{"compound": "K2O2", "space_group": "Cmce", "method": "r2SCAN+D4", "enthalpy of formation [eV/atom]": -1.20, "experiment": "formation enthalpy -494.1 kJ/mol (298.15 K)"}
{"compound": "NaGe3P3", "space_group": "Pmc21", "method": "r2SCAN-L", "enthalpy of formation [eV/atom]": -0.22}
{"compound": "rock-salt KH", "method": "revPBE+D3", "enthalpy of formation [eV/atom]": -0.28, "experiment": "formation enthalpy -57.7 kJ/mol, or -0.299 eV/atom (rock-salt, 298 K)"}
{"compound": "isoferroplatinum (FePt3)", "method": "HSE06+D3", "enthalpy of formation [eV/atom]": -0.41, "experiment": "formation enthalpy -82.6 kJ/mol, or -0.214 eV per atom (give or take 0.024)"}
{"compound": "Hf2SnC MAX phase", "method": "BLYP", "enthalpy of formation [eV/atom]": -0.62}
{"compound": "willemite-type Zn2GeO4", "method": "vdW-DF-cx", "enthalpy of formation [eV/atom]": -1.62}
{"compound": "orthorhombic BaI2", "space_group": "Pnma", "method": "BLYP", "enthalpy of formation [eV/atom]": -1.87, "experiment": "formation enthalpy -605 kJ/mol, or -2.09 eV/atom (298 K)"}
{"compound": "Hf2Au", "space_group": "I4/mmm", "method": "revPBE+D3", "enthalpy of formation [eV/atom]": -0.43}
{"compound": "ThOTe", "space_group": "P4/nmm", "method": "r2SCANh", "remark": "it relaxed far from the starting structure", "enthalpy of formation [eV/atom]": -2.96}
{"compound": "Fe2B2O5", "space_group": "P-1", "method": "BEEF-vdW", "enthalpy of formation [eV/atom]": -1.74}
{"compound": "Na2Be4(B2O5)(BO3)2", "space_group": "P1", "method": "PBE+D3", "enthalpy of formation [eV/atom]": -2.52}
{"compound": "cubic HgTe", "space_group": "F-43m", "method": "HSEsol", "enthalpy of formation [eV/atom]": -0.27, "experiment": "formation enthalpy -33.9 kJ/mol (298 K)"}
{"compound": "AlTi4N3 MAX phase", "method": "RPBE", "enthalpy of formation [eV/atom]": -1.32}
{"compound": "TmPt3", "space_group": "Pm-3m", "method": "SCAN", "enthalpy of formation [eV/atom]": -1.23, "experiment": "formation enthalpy -364.4 kJ/mol (powder, direct synthesis calorimetry)"}
{"compound": "β-Ge3N4", "space_group": "P63/m", "method": "BLYP", "enthalpy of formation [eV/atom]": 0.15, "experiment": "Ge3N4 (phase not stated): formation enthalpy -65.3 kJ/mol (298 K)"}
{"compound": "YAg2", "space_group": "I4/mmm", "method": "revPBE", "enthalpy of formation [eV/atom]": -0.33, "experiment": "formation enthalpy -79.8 kJ/mol, or -0.2757 eV/atom (high-temperature direct synthesis calorimetry)"}
{"compound": "trirutile ZnSb2O6", "method": "r2SCAN+rVV10, corrected for spin-orbit coupling", "enthalpy of formation [eV/atom]": -1.66}
{"compound": "PrPt", "space_group": "Pnma", "method": "DFT-PBEsol", "enthalpy of formation [eV/atom]": -1.06, "experiment": "PrPt (Cmcm): formation enthalpy -206.9 kJ/mol (298 K, high temperature calorimetry)"}
{"compound": "CsB3O5", "space_group": "P212121", "method": "PBE+D3", "enthalpy of formation [eV/atom]": -2.45}
{"compound": "zinc-blende AlAs", "method": "r2SCAN+D3", "enthalpy of formation [eV/atom]": -0.60, "experiment": "formation enthalpy -27.8 kcal/mol (298 K)"}
{"compound": "double perovskite Ba2MgWO6", "space_group": "Fm-3m", "method": "HSE06, corrected for spin-orbit coupling", "enthalpy of formation [eV/atom]": -2.79}
{"compound": "calcite-type CoCO3", "method": "vdW-DF-cx", "enthalpy of formation [eV/atom]": -1.15, "experiment": "formation enthalpy -713 kJ/mol (298 K)"}
{"compound": "LuCoC2", "space_group": "Amm2", "method": "PBE+D3", "enthalpy of formation [eV/atom]": -0.36}
{"compound": "KTaO3", "space_group": "Pm-3m", "method": "DFT (r2SCAN)", "enthalpy of formation [eV/atom]": -2.93, "experiment": "formation enthalpy -1408 kJ/mol (perovskite, powder, calorimetry)"}